compound & symmetry & system & functional & result & experiment \\
\hline
Co3Al & Fm-3m, cubic & - & r2SCAN & strain at the best simple match to Ge(001) that keeps its symmetry 0.3 % & - \\
Sc2CBr & P6_3/mmc, hexagonal & partner: Mg(0001) & r2SCAN & work of adhesion to Mg(0001) by r2SCAN 1.78 J/m² & - \\
Mn2IrTe & P4/nmm & - & r2SCAN & largest atomic moment 3.74 μB; magnetisation 0.00 T; size of the spin polarisation at Fermi level 0.0 %; lead of parallel spins over the best other order -237.1 meV per magnetic atom & - \\
LaMnSiF & R-3m, rhombohedral & - & r2SCAN & largest atomic moment 3.84 μB; magnetisation 0.00 T; size of the spin polarisation at Fermi level 0.0 %; lead of parallel spins over the best other order -183 meV per magnetic atom & - \\
MnCo4SiB2 & I4/mcm & - & r2SCAN & strain at the best match to Si(001) that keeps its symmetry 2.1 %; smallest cell that fits Si(001) within 2% 222 Å²; strain at the best simple match to Si(001) that keeps its symmetry 2.1 %; strain at the best simple match to Si(001) 2.1 % & - \\
ZnTh(BO3)2 & P-4n2, tetragonal & - & LDA & volume 12.0 Å³ per atom & - \\
La2Mn2O3Se2 & I4/mmm, tetragonal & - & HSE06 & largest atomic moment 4.02 μB; magnetisation 0.00 T; lead of parallel spins over the best other order -142 meV per magnetic atom & ordered moment = 4.5 μB (tetragonal layered, for Mn, neutron powder diffraction) \\
KBa2SbO & P4/mmm, tetragonal & - & HSE06 & theoretical least direct gap 0.83 eV & - \\
SrGeO4H2 & I-42d, tetragonal & - & r2SCAN & strain at the best simple match to Ge(001) that keeps its symmetry 9.4 % & - \\
NaMn2GaO4 & Pc, monoclinic & - & r2SCAN & magnetic moment 0.00 μB per atom & - \\
La2CuNiO5 & P4/mmm, tetragonal & - & r2SCAN & formation energy -2.41 eV per atom & - \\
YZnPO & R-3m, rhombohedral & - & HSE06 & theoretical band gap 1.57 eV & - \\
LiCa4SbAs2O & I4/mcm, tetragonal & - & r²SCAN+rVV10 & density 3.67 g/cm³; cohesive energy 4.11 eV/atom & - \\
Cs2MnCl6 & Fm-3m, cubic & - & r²SCAN+U+rVV10 & smallest cell that fits ZnO(0001) within 2% 102 Å² & - \\
L21 Rh2NiSn & - & - & r2SCAN & theoretical band gap 0.00 eV & - \\
Co3Si & P6_3/mmc, hexagonal & - & r2SCAN & strain at the best match to Si(111) that keeps its symmetry 9.5 %; smallest cell that fits Si(111) within 2% 231 Å²; strain at the best simple match to Si(111) that keeps its symmetry 21.6 %; strain at the best simple match to Si(111) 5.1 % & - \\
FeZrF6 & Immm, orthorhombic & - & r²SCAN+U & largest atomic moment 3.51 μB; magnetisation 0.00 T; lead of parallel spins over the best other order -1 meV per magnetic atom & - \\
antifluorite Li2Te & - & partner: Li(001), face: (1 1 0) & r2SCAN & work of adhesion to Li(001) by r2SCAN 0.41 J/m² & - \\
CsCl-type TaW & - & - & PBEsol & bulk modulus 263 GPa & - \\
NdCrAsO & P4/nmm, tetragonal & - & r2SCAN & density 6.58 g/cm³; energy above competing phases 13 meV/atom; states at Fermi level 0.46 per eV per atom & - \\
CuNi3O4 & P4/mmm, tetragonal & - & r2SCAN & theoretical band gap 0.00 eV & - \\
Zn2NiCo2Se5 & C222_1, orthorhombic & - & r2SCAN & density 5.42 g/cm³; energy above competing phases 39 meV/atom; cohesive energy 3.46 eV/atom & - \\
Heusler Co2FeSi & - & - & r2SCAN & largest atomic moment 3.10 μB; magnetisation 1.59 T; size of the spin polarisation at Fermi level 70 % & ordered moment = 2.6 μB (L2_1 full Heusler, for Fe, 300 K, XMCD at L2), saturation magnetisation = 1.508 T (L21) \\
Be4Co3S7 & R3m, rhombohedral & - & r2SCAN & smallest cell that fits Ni(001) within 2% 73 Å² & - \\